crystal & space group & case & method & volume [Å³/atom] & expt. \\
\hline
Y₂Ta₂Rh₃ & R3̄m, no. 166 & - & MACE-MPA-0 (machine-learned potential) & 21.5 & - \\
Pb₃Sn₃S₂Se₄ & P3̄m1, no. 164 & - & OFR2 & 26.5 & - \\
BaBi2Sc2O7 & R32 & - & DFT-PBEsol & 20.0 & - \\
Mg₃Cd₂HgTe₆ & Cm, no. 8 & +1.5% uniaxial strain along [100] & DFT (r2SCAN) & 34.7 & - \\
4Ha-tantalum diselenide & - & - & rev-vdW-DF2 & 21.9 & TaSe2 (P63/mmc): volume 21.75 Å³/atom (diffraction) \\
Cu₂CdGeSe₂Te₂ & C2, no. 5 & -2.4% biaxial strain in the (010) plane & hybrid DFT (HSE06) & 25.5 & - \\
Zr₃B₂ & P4/mbm, no. 127 & - & r²SCAN+SOC & 15.2 & - \\
MnIrCoAl & F4̄3m, no. 216 & - & SevenNet-0 (machine-learned potential) & 13.0 & - \\